Calculated properties

DFT (LDA) gives InAlAsSb [P3m1] a formation enthalpy of -0.21 eV per atom.
PBE0@PBE gives GaAlN2 [P4/mmm] a calculated bandgap energy of 3.12 eV.
DFT-PBE gives ordered RuNiGe$_{0.5}$Si$_{0.5}$ [P$\bar{6}$m2, No. 187] a D(E) averaged from about 0.2 eV below to about 0.2 eV above E$_{F}$ of 0.788 states/eV per atom.
optB86b-vdW predicts that a sheet of ordered W$_{0.5}$Mo$_{0.5}$Se$_{2}$ (+1.6% in-plane biaxial strain) has an E$_{vac}$ − E$_{VBM}$ of 5.49 eV.
PET-OMAD-S (machine-learned potential) gives Al$_{2}$GaN$_{2}$P [P2$_{1}$, No. 4] (ε_[100] = +2%, uniaxial) a total energy per atom referenced to zero strain of 3.487 meV per atom and an applied uniaxial stress (σ > 0 for tension) of 4.290 GPa.
DFT-r2SCAN predicts that CuIn2Al3O8 [Cm] (remark: doubtful) has a D(E) averaged from about 0.4 eV below to about 0.4 eV above E$_{F}$ of 0.096 states/eV per atom.
DFT-PBEsol predicts that a two-dimensional structure of ordered ReS0.5Se1.5 has an average nearest-neighbor distance of 2.439 angstrom, a vertical height h between the lowest and highest atoms of 3.549 angstrom, a cell parameter a of 3.080 angstrom, a b of 5.828 angstrom and an average nearest-neighbor distance at the 6-coordinate Re site of 2.497 angstrom.
PET-MAD-S 1.6 (machine-learned potential) gives AsGa$_{3}$NP [P3m1, No. 156] (remark: without LO-TO splitting) a highest-frequency Γ mode without LO–TO splitting of 587 1/cm.
DFT-PBEsol gives LaAlPAs [P3m1] a lowest optical phonon frequency at Γ (imaginary shown as negative) of 23.99 1/cm.
DFT-PBEsol predicts that CSi9 [I-4m2] (remark: doubtful) has a D(E) averaged from about 0.2 eV below to about 0.2 eV above E$_{F}$ of 0.050 states/eV per atom.
DFT-PBEsol predicts that ordered Hf$_{0.5}$Zr$_{0.5}$O$_{2}$ [Pmmn, No. 59] ((001) in-plane biaxial strain of -2%) has an effective mass of electrons of 0.96 m_e.
DFT-r2SCAN gives LiMo$_{3}$S$_{6}$ [P$\bar{3}$m1, No. 164] (at a pressure of 4.5 GPa) a D(E) averaged from about 0.2 eV below to about 0.2 eV above E$_{F}$ of 0.501 states/eV per atom.
Measurements on unstrained Ba2MgO6W (Fm-3m) find a volume of 13.35 Å³/atom (diffraction). CHGNet 0.3.0 (machine-learned potential) predicts that double perovskite Ba$_{2}$MgO$_{6}$W [Fm$\bar{3}$m, No. 225] ((001) in-plane biaxial strain of -1.6%) has a volume of 13.8 A^3/atom.
PBE+rVV10L gives CaCdGe$_{2}$Li$_{4}$ [R$\bar{3}$m, No. 166] a formation enthalpy of -0.33 eV per atom.
DFT-PBEsol predicts that BaHfO$_{2}$S [P4/mmm, No. 123] has a calculated lowest direct band-gap energy E$_{dir}$ of 2.303 eV.
DFT (LDA) predicts that Cd$_{3}$In [Pm$\bar{3}$m, No. 221] has a volume of 21.1 A^3/atom.